{"compound": "tetragonal GeO₂", "system": "ε_[100] = +1%, uniaxial", "method": "DFT (LDA)", "volume per atom [A^3/atom]": 9.1, "experiment": "unstrained GeO2 (P42/mnm): volume = 9.22 Å³/atom (diffraction)"}
{"compound": "AuInSeTe", "space_group": "P3m1", "method": "DFT-PBE", "formation energy [eV atom⁻¹]": -0.21}
{"compound": "Sr2ZrCrO6", "space_group": "P4/mmm", "method": "PET-OMat-S (machine-learned potential)", "Hill shear modulus [GPa]": 87.52, "VRH-averaged elastic modulus E [GPa]": 220.5, "single-crystal elastic constant C11 [GPa]": 264.4, "single-crystal elastic constant C12 [GPa]": 109.6, "single-crystal elastic constant C13 [GPa]": 76.99, "single-crystal elastic constant C33 [GPa]": 320.2}
{"compound": "CdGeP₂", "space_group": "R3m, rhombohedral", "system": "at the lattice parameters of CdSnP₂", "method": "DFT-PBEsol", "density of states N(E) averaged over approximately E_F ± 0.2 eV [states/eV per atom]": 0.267, "average v_F [10⁵ m/s]": 3.448}
{"compound": "magnesium iron fluoride MgFeF₄", "space_group": "Cmmm, orthorhombic", "system": "ε_[001] = -1.5%, uniaxial", "method": "PBE+U", "maximum local spin moment [μB]": 3.814, "E(ε) − E(0) [meV atom⁻¹]": 1.075, "uniaxial stress σ (positive in tension) [GPa]": -1.717}
{"compound": "lead tin telluride Pb₄SnTe₅", "space_group": "I4/mmm, tetragonal", "method": "DFT-PBE", "electron effective mass m* [m_e]": 0.13}
{"compound": "indium gallium phosphide InGa₅P₆", "space_group": "Cm, monoclinic", "system": "biaxially strained by -1.5% in the (001) plane", "method": "DFT-PBE", "first-shell P bond distance (max.) [Å]": 2.522, "relative change in the (001) interplanar spacing [%]": 1.213}
{"compound": "sodium arsenide Na₃As", "space_group": "Fm3̄m, cubic", "method": "optB88-vdW", "theoretical E_g^dir [eV]": 0.229}